How well do first-principles methods describe Sr2Co(BO3)2 (C2/m)?

Band gap. Calculations give 0.17 eV with DFT (PBEsol), 0.66 eV with BEEF-vdW, 1.13 eV with TPSS, 0.28 eV with WC, 4.56 eV with HSE06 hybrid DFT, 0.40 eV with vdW-DF, 1.58 eV with r2SCAN meta-GGA, 3.54 eV with r2SCAN+U, 4.46 eV with GW (G0W0 from r2SCAN), 0.00 eV with PBEsol+SOC, 1.20 eV with OFR2 and 3.91 eV with PBEsol+DMFT. Measurements give 3.5 eV (powder, UV-vis diffuse reflectance).